DFT results

Within LDA, an ultrathin sheet of Pb3SnO4 in Pm, #6 (2-layer) (remark: doubtful) is found to have an electron affinity of 3.65 eV.
Within PBE, In2CN (11-20) in R-3m, #166 (6.7 Å thick film) is found to have a surface energy of 1.19 J/m².
In3PAs2 (0 1 0) in Imm2, #44 (12.7 Å thick film) was studied in LDA, where its surface energy equals 0.65 J/m².
CoSe in P4/nmm was studied in PBE+D3(BJ), where its lattice constant a equals 3.581 Å, its lattice constant c equals 5.272 Å, its density equals 6.776 g/cm³, its mean distance to the nearest neighbour equals 2.302 Å and its mean spacing of the layers equals 5.272 Å. Experimentally, it has a = 3.717, c = 5.33 Å (298 K, powder X-ray diffraction). Experimentally, CoSe (NiAs type, P63/mmc) has a density of 7.65 g/cm³.